Computed values

PBEsol+DMFT gives PdGa7 (space group Fm-3m, no. 225) a calculated Eg of 0.0 eV. LDA gives Ca2AgSi (space group Fm-3m, no. 225) a density of states within about 0.2 eV of the Fermi energy of 0.430 states/eV per atom and an average vF of 5.343 10⁵ m/s. optB88-vdW gives Cs4Na2Li2TeSe3 (space group Fmm2) (remark: doubtful: it includes the strain energy of another functional's geometry) a Cs2NaLiTe2–Cs2NaLiSe2 mixing energy (P-4m2 endmembers as reference) of 8.251 meV/atom. PET-OMAD-S+D3(BJ) (machine-learned potential) gives SiS2 (space group P21/c, no. 14) a V/N of 21 Å3/atom. Experimentally, SiS2 (I-42d) has a volume of 21.34 Å³/atom (diffraction). PBEsol predicts that Sc2PbSnO6 (space group R3, no. 146) ((0001) biaxial strain, ε∥ = +3%, ε⊥ = 0) has a lowest zone-center optical phonon frequency (negative if imaginary) of 67.61 cm^-1. rev-vdW-DF2 gives SrRuIrAs2 (space group I-4m2, no. 119) a density of states within about 0.2 eV of the Fermi energy of 0.389 states/eV per atom. HSE06 gives NaMnCl3 (space group R-3, no. 148) (ε_biax = -3% in the (11-20) plane) (remark: without LO-TO splitting) a highest phonon wavenumber at q = 0 (without LO–TO splitting) of 251 cm^-1. r²SCAN predicts that HfZrCB (space group P4/mmm, no. 123) has a formation energy of -0.8 eV per atom. MACE-MPA-0 (machine-learned potential) gives BaSr2NbSn2O9 (space group P3m1, no. 156) a lowest zone-center optical phonon frequency (negative if imaginary) of -129.1 cm^-1. PET-MAD-S 1.6 (machine-learned potential) gives Al4NAs2Sb (space group I-4, no. 82) a lowest zone-center optical phonon frequency (negative if imaginary) of 103.6 cm^-1. PET-MAD-S 1.6 (machine-learned potential) predicts that B11 TiAg has a lowest zone-center optical phonon frequency (negative if imaginary) of 98.88 cm^-1. LAK gives PbCd3SeS3 (space group Cm, no. 8) (remark: doubtful: it includes the strain energy of another functional's geometry) a formation energy of -0.8 eV per atom. r²SCAN+rVV10 gives LaRuAsO (space group P4/nmm) a V/N of 18 Å3/atom. r²SCAN predicts that Mg2SnZn2Te5 (space group Imm2, no. 44) has a me* of 0.69 mₑ. MACE-MPA-0+D3(BJ) (machine-learned potential) predicts that Ca2LaTaO6 (space group P21/c, no. 14) has a bulk modulus B of 132 GPa. r²SCAN+D4 predicts that AgBrCl (space group P21/m, no. 11) has a density of states within about 0.2 eV of the Fermi energy of 0.726 states/eV per atom. HSE06 gives HfZrCN (space group Pmm2, no. 25) a lowest zone-center optical phonon frequency (negative if imaginary) of 135.0 cm^-1. PBEsol predicts that Bi3SbO2Se4 (space group Cm, no. 8) has a me* of 0.30 mₑ. rigid-ion Morse (force field) predicts that Zn2SiO4 (space group Fd-3m, no. 227) has a V/N of 9 Å3/atom. Measurements on Zn2SiO4 (R-3) find a volume of 12.42 Å³/atom (diffraction). GW (G0W0@r²SCAN) predicts that Zn2ScGa3O8 (space group R-3m, no. 166) (lattice fixed to that of Zn2AlGa3O8) has a calculated minimum direct energy gap of 5.239 eV. PBEsol gives In4Al2AsBi5 (space group P3m1) a bulk modulus B of 40 GPa. r²SCAN predicts that TiRh4Zn2Mg (space group P4/mmm, no. 123) has a ρab (phonon-limited, 300 K) of 9.206 μΩ cm, a 300 K lattice-scattering resistivity along c of 9.174 μΩ cm, an electron-phonon mass enhancement parameter λ of 0.193 and an average distance an electron travels between collisions at 300 K of 15.25 nm. r²SCAN predicts that BaHfN2 (space group P4/nmm) has a V/N of 18 Å3/atom. HSE06+BSE predicts that SiC2N4 (space group Pn-3m) has a binding energy of the lowest zero-momentum exciton of 2.045 eV, a spectral position of the lowest-energy bright exciton of 4.218 eV and an index of refraction n at a wavelength of 589 nm accounting for electron-hole attraction of 1.738.